First-principles data

According to DFT (r2SCAN), tetragonal MnAg₃Se₄ (I4̄2m) (spins alternating (101) planes) has a net magnetization of 0.00 μB per atom.

According to DFT (r2SCAN), trigonal BaRhBiO₆ (P312) has a net magnetization of 0.22 μB per atom.

At the vdW-DF-C09 level, orthorhombic ScFeC₂ (Amm2) shows a net magnetization of 0.20 μB per atom.

According to HSE12s, cubic Am₄AsP₃ (Pm3̄m) has a net magnetization of 3.01 μB per atom.

At the AM05 level, Cs2NaMnH6 (P-3m1) (+3% biaxial strain in the (0001) plane, other dimensions held) shows a net magnetization of 0.20 μB per atom.

According to DFT-PBEsol, orthorhombic CaFeOS (Cmc2₁) has a net magnetization of 0.00 μB per atom.

According to optB88-vdW, hexagonal Fe₃GeTe₂ (P6₃/mmc) has a net magnetization of 1.05 μB per atom. Measurements on it find a saturation moment per atom of 0.7391 μB (2 K, vibrating-sample magnetometry).

At the hybrid DFT (HSE06) level, trigonal Ta₂WVTe₈ (P3m1) (-1.6% biaxial strain in the (0001) plane) (remark: doubtful: the k-mesh, or the interpolation on it, may be too coarse) shows a net magnetization of 0.17 μB per atom.

According to TASK, monoclinic LaFeC₂ (Cc) (on the lattice of CeFeC2) has a net magnetization of 0.31 μB per atom.

At the DFT-PBEsol level, CsGdCdSe3 (Cmcm) shows a net magnetization of 1.17 μB per atom.

According to DFT (LDA), orthorhombic CrNi₃Al₂ (Cmmm) (spins parallel) has a net magnetization of 0.52 μB per atom.

At the hybrid DFT (HSE06) level, L12 CrPd₃ (Pm3̄m) shows a net magnetization of 0.17 μB per atom.

At the DFT-PBEsol level, ZrMn6GaPb5 (P-6m2) (remark: not the ground state) shows a net magnetization of 1.03 μB per atom.

At the DFT (r2SCAN) level, monoclinic Co₃RuNi₄Si₄ (Pm) shows a net magnetization of 0.33 μB per atom.

At the DFT (r2SCAN) level, tetragonal Gd₂CuO₄ (I4/mmm) (at 8 GPa) shows a net magnetization of 2.01 μB per atom.

At the hybrid DFT (HSE06) level, orthorhombic MgNi₂ (Pnma) (on the lattice of MgPd2) shows a net magnetization of 0.61 μB per atom.

According to hybrid DFT (HSE06), rhombohedral PtCo₃Ni (R3m) (-0.75% uniaxial strain along [010]) has a net magnetization of 1.45 μB per atom.

According to DFT-PBEsol, NiRh3Co4 (P4mm) (-2.25% uniaxial strain along [110], other dimensions held) has a net magnetization of 0.89 μB per atom.

At the hybrid DFT (HSE06) level, tetragonal NpMn₂Ge₂ (I4/mmm) (remark: not the ground state) shows a net magnetization of 2.43 μB per atom.

At the GAM level, cubic CsMnBr₃ (Pm3̄m) (on the lattice of CsMnCl3) shows a net magnetization of 0.00 μB per atom.

At the SCAN+rVV10 level, rhombohedral HfZrVS₆ (R3) shows a net magnetization of 0.11 μB per atom.

At the DFT (LDA) level, cubic Ba₂PtNiO₆ (Fm3̄m) shows a net magnetization of 0.00 μB per atom.

According to DFT (r2SCAN), Mg2MnN3 (P-1) (-3% uniaxial strain along [001], other dimensions held) has a net magnetization of 0.00 μB per atom.

At the MGGAC level, tetragonal NpSn₃ (P4/mmm) shows a net magnetization of 0.00 μB per atom.

At the hybrid DFT (HSE06) level, Cs2PbCrCl6 (Fm-3m) (spins alternating (001) planes) shows a net magnetization of 0.00 μB per atom.

At the hybrid DFT (HSE06) level, Ta2MnPd9 (I4/mmm) (-2.4% uniaxial strain along [100]) (remark: not the ground state) shows a net magnetization of 0.43 μB per atom.

According to rVV10, triclinic C₁₀H₈Cl₂CuI₂N₂ (P1̄) (+1.5% uniaxial strain along [100], other dimensions held) has a net magnetization of 0.04 μB per atom.

According to DFT-PBEsol, MnRhCoGe (F-43m) has a net magnetization of 1.25 μB per atom. In the lab, it shows a saturation moment per atom of 1.225 μB (LiMgPdSn-type (Y-type) cubic Heusler, 5 K, vibrating sample magnetometry up to 50 kOe).

According to rev-vdW-DF2, TiMoS2Te2 (P-6m2) has a net magnetization of 0.03 μB per atom.

According to DFT (LDA), triclinic FeSCl₇ (P1) has a net magnetization of 0.56 μB per atom.

At the DFT-PBEsol level, orthorhombic Y₂ErZn₆Al₆ (Fmmm) shows a net magnetization of 0.17 μB per atom.

At the HISS level, ZrCo5 (F-43m) shows a net magnetization of 1.30 μB per atom.